As measured, NiSi (Pnma) has a work function of 4.84 eV (approximate value).
Q: What does DFT-LDA give for B20 NiSi(001) (#198) (8.9 Å film)?
A: The work function is 4.84 eV.

Q: What does r2SCAN+D3(BJ) give for orthorhombic Ba4SnPbO8 (#65)?
A: The ΔHf is -2.51 eV atom⁻¹.

Q: What does PBE0 give for Si substituting for B (site 1 of 2) in GaB2As3 (P3m1) (1 in 8) (remark: doubtful)?
A: The total magnetic moment per cell is 0.499 μ_B and the largest local magnetic moment (spin contribution) is 0.025 μ_B.

Q: What does PBE+D3(BJ) give for diamond-cubic Ge(001) (#227) (4.3 Å film, hydrogen-capped)?
A: The IP is 5.38 eV.

Q: What does DFT (PBEsol) give for an Au substitutional on Co in tetragonal RuCo2NiSi8 (#123) (1 in 4)?
A: The DOS within ~0.4 eV of EF is 0.294 states/eV per atom.

Task: estimate the DFT (PBE) result for L10 FePt(110) (#123) (3.8 Å film) (remark: doubtful: it includes the strain energy of another functional's geometry).
Answer: γ_surf 2.04 J/m^2

Measurements on MnBi2Te4 (R-3m) find an ordered moment of 4.04 μB (for Mn, 10 K, neutron powder diffraction).
Q: What does vdW-DF-cx give for rhombohedral MnBi2Te4 (#166)?
A: The largest local magnetic moment (spin contribution) is 4.337 μ_B.

Measurements on BN (cubic, F-43m) find an electron affinity of -0.3 eV.
Q: What does r2SCAN meta-GGA give for a sheet of BN (P-6m2) (2 layers) (remark: doubtful)?
A: The electron affinity χ is 0.97 eV.

Q: What does GFN1-xTB (tight binding) give for monoclinic InGa3Al2P2As4 (#6)?
A: The cell volume per atom is 23.1 A^3/atom.

Task: estimate the DFT (PBE) result for neutral Cu in an interstitial position in quartz (SiO2) (#152) (27-atom cell).
Answer: total magnetic moment per cell 0.926 μ_B and largest local magnetic moment (spin contribution) 0.233 μ_B

Measurements on Cu4Al3 (monoclinic) find a band gap of 0 eV (metallic, no gap).
Q: What does DFT (PBEsol) give for Cu4Al3 (C2/m)?
A: The calculated electronic band gap is 0.00 eV.

Q: What does r2SCAN meta-GGA give for a neutral Sn-on-Si antisite (site 4 of 5) in trigonal SnSi5C6 (#156) (48-atom cell, from the pure elements) (remark: doubtful: it includes the strain energy of another functional's geometry)?
A: The energy of formation is 2.48 eV.

Q: What does LAK give for HfTiN2 (P4/mmm) (under +2% of biaxial strain in the (001) plane)?
A: The DOS within ~0.4 eV of EF is 0.403 states/eV per atom.

Experiment gives KTa0.5Nb0.5O3 (alloy) a band gap of 3.6 eV.
Task: estimate the DFT (PBEsol) result for tetragonal K2TaNbO6 (#107).
Answer: calculated electronic band gap 1.78 eV

Q: What does PET-OMAD-S (machine-learned potential) give for Cs2SnBr3I3 (Fmm2)?
A: The highest Gamma-point phonon wavenumber of the calculated cell is 196.3 cm^-1.

Task: estimate the DFT (PBEsol) result for a Pb substitutional on Ga in trigonal GaP (#156) (1 in 18).
Answer: unit-cell parameter a 3.867 angstrom, unit-cell parameter c 6.342 angstrom, mean dopant–neighbour distance over the 4 closest atoms 2.631 angstrom and volume change per atom 2.357 %